Crystal; Symmetry; Case; Functional; Remark; Result; lab value
CuIn2PS2; I-4m2; -; PET-OMat-S (machine-learned potential); -; compression modulus 62 GPa; -
LuSc3S4F4; I4mm; +1.5% biaxial strain in the (110) plane; HISS+SOC; -; "calculated direct band gap 2.103 eV; strain energy per atom 3.610 meV per atom; mean biaxial stress (tension positive) 2.607 GPa"; -
NbZrTa2Si2; I4mm; -; r2SCAN+SOC; -; mean atomic volume 17.4 Å3/atom; -
CaMgSbH; P4/nmm; on the lattice of CaMgBiH; LDA+SOC; doubtful: the gap is so narrow that the bands may be crossed or inverted; calculated VBM–CBM gap 0.08 eV; -
Cs3Cd2Cl7; I4/mmm; -; SevenNet-0 (machine-learned potential); -; lowest zone-centre optic mode frequency (negative when imaginary) 24.00 cm-1; -
rocksalt NaF; Fm-3m; -; MS2; -; calculated direct band gap 6.580 eV; band gap 11.6 eV (NaCl structure)
Ni3NCl2I; Pm; -; DFT-r2SCAN; doubtful; "density 4.641 g/cm^3; mean NN distance 2.048 angstrom; unit cell dimension a 5.633 angstrom; unit-cell parameter b 3.529 angstrom; lattice parameter c 6.992 angstrom; β (conventional cell) 92.86 °"; -
Hf2TaAlC4; Pmmm; -; DFT-PBEsol; -; ΘD (elastic) 579.2 K; -
GeC; R3m; -; r2SCAN+rVV10; -; mean atomic volume 11.8 Å3/atom; -
Pb3MgSeTe3; Amm2; -; r2SCAN+SOC; -; ΔHf -0.58 eV atom⁻¹; -
LaScGa2; Fm-3m; -; DFT-r2SCAN; -; mean atomic volume 22.8 Å3/atom; -
TlGeSbI6; P312; -; DFT-PBEsol; without LO-TO splitting; maximum zone-center phonon frequency (no LO-TO splitting) 155 cm-1; -
ordered Cd0.25Zn0.75S0.75Te0.25; Cm; +3% uniaxial strain along [100], other dimensions held; mBJ; -; calculated direct band gap 1.421 eV; -
TaNb2Mn; Immm; -; DFT-HSE06; -; lowest zone-centre optic mode frequency (negative when imaginary) 135.3 cm-1; -
SnZnS2; C2; -; TM; -; orientationally averaged effective hole mass (harmonic average) 0.501 m0; -
WRu3; Pmmn; -; DFT-r2SCAN; -; ΔHf -0.04 eV atom⁻¹; -
Ag2GaSn; P4/mmm; -; SCAN+rVV10; -; ΔHf 0.11 eV atom⁻¹; -
TiSi4C5; Cm; -; DFT (LDA); doubtful: it includes the strain energy of another functional's geometry; ΔHf 0.52 eV atom⁻¹; -
CeAg2In; Fm-3m; -; DFT-PBEsol; without LO-TO splitting; maximum zone-center phonon frequency (no LO-TO splitting) 138 cm-1; -
YNiCu; P-6m2; -; DFT-r2SCAN; -; compression modulus 98 GPa; -
NaRuO3; P2_1/m; -; MACE-MPA-0 (machine-learned potential); -; ΔHf -1.31 eV atom⁻¹; -
CaLaIr; I4mm; -; rSCAN; -; ΔHf -0.48 eV atom⁻¹; -
MgNb2O6; C2/m; -; DFT-PBEsol; -; ΔHf -2.73 eV atom⁻¹; MgNb2O6 (Pbcn): formation enthalpy -2576 kJ/mol (powder, DSC heat of reaction of MgO with Nb2O5)
SiO2; P2_1/c; -0.8% biaxial strain in the (001) plane; HSE06+BSE; -; "electron–hole binding energy of the lowest direct excitonic state 1.247 eV; BSE refractive index at 589 nm 1.550"; "unstrained SiO2 (quartz, P3121): refractive index 1.5 (at 2000 nm); unstrained SiO2 (α-quartz, P3121): exciton binding energy 0.6 eV (single crystal, approximate, absorption edge minus first exciton peak)"
Co3RhO8; R-3m; -; rVV10; -; total magnetic moment per atom 0.16 μB per atom; -
Ti5TaIr2; P-4m2; -; TM; -; calculated VBM–CBM gap 0.00 eV; -
Ag2ZnSnS2Te2; Fmm2; -; DFT-r2SCAN; -; "unit cell dimension a 8.097 angstrom; unit-cell parameter b 8.618 angstrom; lattice parameter c 12.50 angstrom; density 5.475 g/cm^3; mean NN distance 2.505 angstrom"; -
Cs2Cd2SPo2; C2/m; -; DFT-PBEsol; without LO-TO splitting; maximum zone-center phonon frequency (no LO-TO splitting) 314 cm-1; -
ordered TiSn0.5Ge0.5O4; Cmmm; -; DFT-PBEsol; -; "aggregate shear-wave velocity VS 4.480 km/s; ΘD (elastic) 677.0 K"; -
Ti3CoIr2Al6; Cmmm; at 20 GPa; DFT-PBEsol; -; N(E) within ~0.4 eV of EF 0.583 states/eV per atom; -
In3Al2GaP5Bi; Cm; -; DFT-r2SCAN; -; "orientationally averaged effective hole mass (harmonic average) 0.178 m0; highest zone-center phonon frequency of the computed cell 427.8 cm-1; energy of mixing ΔE_mix (reference states: In3Al3P5Bi and In3Ga3P5Bi, both in space group Cm) 1.661 meV per atom"; -
Na2AgI3; Immm; -; HISS+SOC; -; calculated direct band gap 4.029 eV; -